First-principles data

| formula | space group | system | theory | remark | result | observed |
|---|---|---|---|---|---|---|
| Cs<sub>2</sub>AgScCl<sub>6</sub> | Fm-3m, cubic | - | GGA-PBE | without LO-TO splitting | highest zone-center phonon frequency 278 cm⁻¹ | - |
| BaSr<sub>2</sub>Ti<sub>3</sub>O<sub>9</sub> | P4/mmm, tetragonal | +1.5% [110] uniaxial strain | DFT-LDA | - | hole mass (harmonic mean over directions) 1.138 m_e | - |
| hcp Al | - | under biaxial strain of -2.4% in the (0001) plane | GGA-PBEsol | - | lowest optical phonon at the zone centre (negative if imaginary) 138.7 cm⁻¹ | - |
| PbCd<sub>2</sub>S<sub>3</sub> | Cc, monoclinic | chemically ordered, Cc | GGA-PBEsol | - | mean electron effective mass 0.77 electron masses | - |
| Na<sub>2</sub>In<sub>2</sub>S<sub>3</sub> | C2/m, monoclinic | under biaxial strain of -0.8% in the (010) plane | GGA-PBE | - | lattice constant a 6.885 Å; lattice constant b 12.06 Å; lattice constant c 8.789 Å; density 3.500 g/cm³; mean distance to the nearest neighbour 2.670 Å; shortest distance from In to its first shell of neighbours 2.530 Å | - |
| Nb<sub>4</sub>ZrC<sub>2</sub>N<sub>3</sub> | P-6m2, hexagonal | - | PET-OMat-S (machine-learned potential) | - | shear modulus (Hill average) 132.4 GPa; Young's modulus (Hill average) 340.7 GPa; elastic constant C11 465.2 GPa; elastic constant C12 163.6 GPa; elastic constant C13 126.6 GPa; elastic constant C33 643.8 GPa | - |
| 3R-MoS<sub>2</sub> | - | (0001)-plane biaxial strain: +1%, cell clamped out of plane | PBE+D3(BJ) | - | theoretical band gap 0.78 eV | - |
| Fe<sub>2</sub>ReOsO<sub>8</sub> | P2<sub>1</sub>/m, monoclinic | - | r2SCAN meta-GGA | - | net magnetic moment 0.58 μB per atom | - |
| MgLu<sub>2</sub>S<sub>4</sub> | I-42d, tetragonal | - | PBE+D3 | doubtful: it includes the strain energy of another functional's geometry | energy relative to the I41/amd structure 57.29 meV/atom | - |
| Cd<sub>3</sub>Zn<sub>5</sub>S<sub>8</sub> | P3m1, trigonal | +1% [1-100] uniaxial strain | Stillinger-Weber (force field) | - | volume 21.6 Å³ per atom | - |
| Cd<sub>2</sub>SeTe | P-4m2, tetragonal | under biaxial strain of +3% in the (001) plane | optB88-vdW | without LO-TO splitting | highest zone-center phonon frequency 156 cm⁻¹ | - |
| Sn<sub>5</sub>SeTe<sub>4</sub> | C2/m, monoclinic | - | PET-OMat-S (machine-learned potential) | without LO-TO splitting | highest zone-center phonon frequency 116 cm⁻¹ | - |
| berlinite (AlPO<sub>4</sub>) | P3<sub>1</sub>21, trigonal | - | DFT-LDA | without LO-TO splitting | highest zone-center phonon frequency 1207 cm⁻¹ | - |
| VPtS2Se2 | C2/m | - | optB88-vdW | - | net magnetic moment 0.20 μB per atom | - |
| Al4Sb3As | P3m1 | - | PET-MAD-S 1.6 (machine-learned potential) | without LO-TO splitting | highest zone-center phonon frequency 352 cm⁻¹ | - |
| KSbSe2 | P2/c | -4.5% biaxial strain in the (100) plane | r2SCAN meta-GGA | - | theoretical smallest direct gap 1.265 eV | - |
| WSiC2 | Cm | - | r2SCAN meta-GGA | - | volume 11.6 Å³ per atom | - |
| NiAl<sub>4</sub> | C2/m, monoclinic | pressure: 15 GPa | DFT-LDA | - | volume 12.7 Å³ per atom | - |
| K<sub>2</sub>AgAlCl<sub>6</sub> | Fm-3m, cubic | - | PET-MAD-S 1.6+D3(BJ) (machine-learned potential) | - | volume 24.8 Å³ per atom | - |
| CsCl-type ErCd | - | - | MACE-MPA-0 (machine-learned potential) | - | volume 25.6 Å³ per atom | - |
| Ca<sub>2</sub>HgSb | Fm-3m, cubic | under biaxial strain of +3% in the (111) plane | GGA-PBEsol | - | density of states within about 0.2 eV of the Fermi level 0.764 states/eV per atom; mean Fermi velocity 5.546 10⁵ m/s; mean in-plane stress, positive in tension 2.015 GPa | - |
| BeCd<sub>2</sub>S<sub>2</sub>Se | P3m1, trigonal | - | PW91 | - | mean electron effective mass 0.16 electron masses | - |
| ZrTi<sub>4</sub>N<sub>5</sub> | I4/m, tetragonal | +1.2% [100] uniaxial strain | GGA-PBE | - | theoretical band gap 0.00 eV | - |
| PdNi | P-6m2, hexagonal | - | AM05 | - | net magnetic moment 0.55 μB per atom | - |
| SbNbCl<sub>4</sub>I<sub>4</sub> | Pmmm, orthorhombic | - | r²SCAN+rVV10 | - | theoretical band gap 0.00 eV | - |
| Tl6NbAsSe8 | P-43m | -3% biaxial strain in the (001) plane | GLLB-SC | - | hole mass (harmonic mean over directions) 0.883 m_e | - |
| YSc<sub>4</sub>AlN<sub>6</sub> | Cm, monoclinic | - | SevenNet-0+D3(BJ) (machine-learned potential) | - | volume 11.3 Å³ per atom | - |
| Nb<sub>2</sub>W<sub>2</sub>SSe<sub>7</sub> | P3m1, trigonal | - | GFN1-xTB (tight binding) | - | volume 18.0 Å³ per atom | - |
| CdAl2Se2Te2 | C2 | +3% biaxial strain in the (001) plane, other dimensions held | HSE06@PBE | - | theoretical band gap 2.23 eV | - |
| AgCu<sub>7</sub>O<sub>4</sub> | P2/m, monoclinic | - | WC | - | theoretical band gap 0.50 eV | - |
| SrAg2ZrSe4 | Cmm2 | - | AM05 | - | volume 24.3 Å³ per atom | - |
| In3GaAs4 | R3m | - | r²SCAN+D4 | doubtful: the gap is so narrow that the bands may be crossed or inverted | theoretical band gap 0.02 eV | In3GaAs4 (alloy, F-43m): band gap 0.57 eV (13 K, photoluminescence) |